Crystal	Space group	System	measured	Functional	Remark	Result
Al₂NP	P3m1	at 7.5 GPa	-	DFT (LDA)	-	volume per atom 13.9 A^3/atom
2H delafossite silver aluminate	-	+2.25% shear strain between [11-20] and [0001]	-	HSE06+BSE	-	index of refraction at 589 nm (excitons included) 2.479
BaCaMgTe₃	Cmcm	+3% biaxial strain in the (100) plane	-	DFT-r2SCAN	-	strain energy 8.163 meV/atom; average in-plane normal stress (+ tensile, − compressive) 1.169 GPa
trigonal selenium	P3₁21	+1.5% uniaxial strain along [1-100], other dimensions held	-	r²SCAN+D3(BJ)	doubtful: it relaxed to a cell whose proportions differ from the given one's by over 8%	strain energy 0.369 meV/atom; uniaxial normal stress (compression negative) 0.284 GPa
Pt₃S₄Te₂	C2/m	-	-	HSE06+D3(BJ)	doubtful: it relaxed to a cell whose proportions differ from the given one's by over 8%	calculated bandgap 0.00 eV
Sc2SeS	R3m	-	-	DFT-PBEsol	-	calculated bandgap 0.00 eV
rock-salt tin selenide	Fm-3m	-3% uniaxial strain along [111]	-	optPBE-vdW	-	strain energy 3.728 meV/atom; uniaxial normal stress (compression negative) -1.362 GPa
NbW₂C₂	R-3m	-	-	RPA@r²SCAN	-	heat of formation -0.25 eV/atom
Mg2SeTe	I-42d	-	-	GLLB-SC	-	calculated bandgap 4.47 eV
SrZnAsH	P3m1	-	-	DFT-PBEsol	-	maximum zone-centre phonon frequency ω_max of the modelled cell 1203 cm-1
Mg₂AuAg	Fm-3m	-	-	DFT-HSE06	doubtful: it includes the strain energy of another functional's geometry	heat of formation -0.43 eV/atom
ordered W₀.₅Mo₀.₅Rh	Pmmm	-	-	HISS	without LO-TO splitting	highest-frequency Γ mode without LO–TO splitting 258 cm-1
niobium monosulfide (NbS)	Cm	-	NbS (P-6m2): volume 15.55 Å³/atom (diffraction)	DFT-HSE06	-	volume per atom 16.3 A^3/atom
Ga₄B₂PSb₅	P3m1	-	-	DFT-PBEsol	-	Hill shear modulus 42.22 GPa; polycrystalline Young's modulus (Hill) 104.8 GPa; C11 125.7 GPa; C12 37.32 GPa; C13 32.16 GPa; C33 152.1 GPa
A-type gadolinium oxide	-	+2.25% shear strain between [1-100] and [0001]	-	DFT-PBEsol	-	maximum site-projected spin moment 6.838 μB; strain energy 1.734 meV/atom; shear stress τ 1.787 GPa
B11 TiCu	-	+1.2% biaxial strain in the (100) plane	unstrained TiCu (B11, P4/nmm): a = 3.12, c = 5.92 Å; unstrained TiCu (amorphous): density 6.25 g/cm³	DFT-r2SCAN	-	c-axis length 5.932 angstrom; ρ_calc 6.497 g/cc; avg. NN distance rNN 2.587 angstrom; shortest bond length from Cu to its first coordination sphere 2.542 angstrom; maximum first-shell bond length around copper 2.745 angstrom; (100) out-of-plane strain -1.408 %
Lu₂AgC	R-3m	-	-	DFT-PBEsol	-	minimum optical phonon frequency ω_min at the Γ point (imaginary modes negative) 77.07 cm-1
MgCdZnSe3	R3m	-	-	DFT-HSE06	without LO-TO splitting	highest-frequency Γ mode without LO–TO splitting 294 cm-1
Sc3BiSe4Cl4	Cm	-	-	r²SCAN+D3(BJ)-ATM	-	electron band mass 0.97 m0
MgZn₂Ge₃As₆	C2	on the lattice of Zn2CdGe3As6	-	r²SCAN+SOC	-	density of states N(E) averaged over approximately EF ± 0.4 eV 0.090 states/eV per atom
Ti₃MoCuNi	I4/mmm	-	-	PET-OMat-S (machine-learned potential)	doubtful: the cell and its end members may not have kept one structure	ΔE_mix vs. P4/mmm Ti₃MoCu₂ and P4/mmm Ti₃MoNi₂ -0.552 meV/atom
Mg₆AlGe	P4/mmm	-	-	DFT-HSE06	-	heat of formation -0.04 eV/atom
Mo3S4Se2	Cm	-	-	optB88-vdW	-	density of states N(E) averaged over approximately EF ± 0.2 eV 0.419 states/eV per atom
AgCdCl₃	C2/m	-	-	DFT-PBEsol	-	electron band mass 0.31 m0
2H-niobium diselenide	-	+3% biaxial strain in the (0001) plane	-	r²SCAN+D3(BJ)	-	density of states N(E) averaged over approximately EF ± 0.2 eV 1.019 states/eV per atom; strain energy 23.72 meV/atom; average in-plane normal stress (+ tensile, − compressive) 5.288 GPa
Zr₂SnSe₃Te₃	P3m1	-	-	r²SCAN+rVV10	-	volume per atom 29.0 A^3/atom
MnGa	Pm-3m	-	-	PET-OMat-S (machine-learned potential)	-	volume per atom 13.4 A^3/atom
ScInS₂	R3m	-	-	MACE-MPA-0 (machine-learned potential)	-	volume per atom 22.9 A^3/atom
NiAl5	P-3m1	-	-	EAM (force field)	-	volume per atom 15.8 A^3/atom
Ag₂HgSnS₃Se	Cm	+2% uniaxial strain along [010]	-	PET-MAD-S 1.6 (machine-learned potential)	-	volume per atom 25.6 A^3/atom
MoCu3	Pmmn	-	-	HISS	-	volume per atom 12.7 A^3/atom
V₃Mo₃Ge₂Si	P-62m	-	-	DFT-r2SCAN	-	density of states N(E) averaged over approximately EF ± 0.2 eV 0.455 states/eV per atom